First-principles data

[PBEsol] orthorhombic barium metatitanate, applied [010]–[100] shear of +3%: mean electron effective mass = 0.71 electron masses [experiment: unstrained BaTiO3 (phase not stated): electron mass = 10 m_e (smallest effective mass, slightly oxygen-deficient)]
[PBEsol] Zr2CrAg (space group No. 123), with the lattice vectors of Zr2MoAg: density of states within about 0.2 eV of the Fermi level = 1.088 states/eV per atom, mean Fermi velocity = 2.872 10⁵ m/s
[HSE06] InBN2 (space group R3m) (remark: without LO-TO splitting): highest zone-center phonon frequency = 1175 cm⁻¹
[PET-OMat-S (machine-learned potential)] Na3CrCl6 (space group No. 163): lowest optical phonon at the zone centre (negative if imaginary) = 44.52 cm⁻¹
[r2SCAN] CuMoF6 (space group No. 147) (remark: doubtful): largest spin moment on one atom = 2.455 μB
[HSE06] cubic perovskite lead(II) zirconate: computed band gap = 3.41 eV
[r2SCAN+D3(BJ)] ordered MoReS0.5Se3.5 (space group No. 8), +1.6% uniaxial deformation along [001], cell otherwise fixed: mean distance to the nearest neighbour = 2.481 Å, shortest distance from S to its first shell of neighbours = 2.350 Å, longest distance from S to its first shell of neighbours = 2.389 Å
[PET-OMAD-S (machine-learned potential)] Tl2GeI4 (space group No. 139): formation energy = -0.56 eV per atom
[LAK] Cs2PdO2 (space group Immm): hole mass (harmonic mean over directions) = 1.575 m_e
[BEEF-vdW] MgLaFe (space group No. 12), pressurized to 2 GPa: computed band gap = 0.00 eV
[TM] CdAlH5 (space group No. 71): computed smallest direct gap = 1.304 eV
[r2SCAN] ScNi7O12 (space group No. 204): density of states within about 0.4 eV of the Fermi level = 0.343 states/eV per atom, spin polarisation near the Fermi level = -13.75 %, largest spin moment on one atom = 0.879 μB
[r2SCAN-L] Mn2Mo3Pt2Ni3 (space group No. 123): net magnetic moment = 0.82 μB per atom
[SevenNet-l3i5 (machine-learned potential)] Zr2Ti2C3N (space group R-3m): volume = 11.5 Å³ per atom
[HSE06] YbH4As2 (space group I41/amd): mean electron effective mass = 0.46 electron masses
[PET-OMAD-S (machine-learned potential)] WO3 (space group P4/nmm): volume = 13.9 Å³ per atom [experiment: volume = 13.83 Å³/atom (diffraction)]